Computed values

compound	space group	method	result	observed
BaCrRuH6	Cc	r2SCAN	shear modulus 27 GPa; Young's modulus 70 GPa	-
LiAgAl2S4	I-4	r²SCANh	formation energy -1.23 eV per atom	-
Nb5Ga3	I4/mcm	r2SCAN	volume 16.8 Å³ per atom	volume 16.78 Å³/atom (diffraction)
Al6Ge	Fm-3m	r2SCAN	net magnetic moment 0.00 μB per atom	-